When cubic GeSn₅N₈ in No. 216 (-3% uniaxial strain along [001]) is calculated with HSE06@PBE, the calculated E_g^dir is 1.492 eV.

We ran revPBE on SnSi4C5 in P3m1 (+4.5% uniaxial strain along [11-20]) and found that its calculated E_g^dir is 2.493 eV.

When orthorhombic BaBiO₂Cl in No. 63 (+2% biaxial strain in the (001) plane, other dimensions held) is calculated with HSEsol, the calculated E_g^dir is 4.394 eV. In experiments on unstrained BaBiO2Cl (Cmcm), the band gap is 3.71 eV (powder, UV-vis diffuse reflectance).

When trigonal MgCd₃Zn₂S₆ in No. 156 (+0.75% uniaxial strain along [1-100]) is calculated with DFT (PBE), the calculated E_g^dir is 1.336 eV.

We ran DFT (PBE) on hexagonal YKO₂ in No. 194 (at 1.5 GPa) and found that its calculated E_g^dir is 1.280 eV.

We ran HSE06 hybrid DFT on tetragonal Ti₂CO₂ in No. 119 (+1% uniaxial strain along [100]) and found that its calculated E_g^dir is 1.855 eV.

We ran DFT (PBE) on tetragonal LiAlSn₂P₄ in No. 82 (at 3 GPa) and found that its calculated E_g^dir is 1.316 eV.

We ran revTPSS on orthorhombic KLaHf₂O₆ in No. 38 (at 4 GPa) and found that its calculated E_g^dir is 3.794 eV.